According to r2SCAN+U, CoBeF6 in R-3, rhombohedral has a net spin moment of 0.00 μ_B/atom.

At the r2SCAN level, SrNi2F6 in I-42m shows a maximum on-site magnetic moment of 1.68 Bohr magnetons, a magnetic polarization J of 0.00 T and an energy by which FM order is favored over the best competing order of -100.7 meV per magnetic atom.

At the r2SCAN level, MnNi3Na2O8 in C2/m, monoclinic shows a heat of formation of -1.49 eV per atom.

According to PBE, GdScRh2 in P4/mmm has a volumetric mass density of 8.09 g/cm^3, a ΔE vs. competing phases of 401 meV per atom, a cohesive energy (E_coh) of 5.30 eV per atom and an electronic density of states at the Fermi level N(EF) of 0.15 per eV per atom.

According to r2SCAN, RbCuZnF6 in Imma has a heat of formation of -2.35 eV per atom.

According to HSE06, VO2F in Pmmn has a theoretical band gap of 3.26 eV.

According to r2SCAN, Rh2Fe6N in Cmmm, orthorhombic has a volumetric mass density of 8.37 g/cm^3, a cohesive energy (E_coh) of 4.91 eV per atom and an electronic density of states at the Fermi level N(EF) of 0.519 per eV per atom.

At the PBE level, MnSe in P42cm, tetragonal shows a volumetric mass density of 5.25 g/cm^3, a ΔE vs. competing phases of 87 meV per atom and a cohesive energy (E_coh) of 3.62 eV per atom. Experimentally, MnSe (Fm-3m) has a density of 5.55 g/cm³ (288 K). Experimentally, MnSe (α, Fm-3m) has a cohesive energy of 697.9 kJ/mol (0 K, mass spectrometry).

At the a Pourbaix diagram (r2SCAN+rVV10, with tabulated energies of ions and oxides) level, Pb3(PO4)2 in C2 shows a worst-case fractional loss of atoms other than oxygen and hydrogen by dissolution or gas release in the window pH 5 to 9, 0.6 to 1 V of 0.0 %, a volume ratio of oxygen-containing solid products to the parent phase at its least stable point within pH 5 to 9 and 0.6 to 1 V of 0.0, a largest thermodynamic driving force for aqueous decomposition ΔG_pbx from 0.6 to 1 V at pH 5 to 9 of 0.00 eV per atom and a log₁₀ S_max (solubility S in mol kg⁻¹, pH 5 to 9, E = 0.6 to 1 V) of -6.5.

According to r2SCAN, TaLuSrRaO6 in I-4, tetragonal has a net spin moment of 0.00 μ_B/atom.

At the r2SCAN+rVV10 level, UO2Br in Cmcm, orthorhombic shows a theoretical smallest valence-to-conduction band separation at the same k-point of 1.03 eV.

According to r2SCAN, Mg2BN2F in Imm2, orthorhombic has a modulus of elasticity in shear of 27 GPa and an E-modulus of 73 GPa.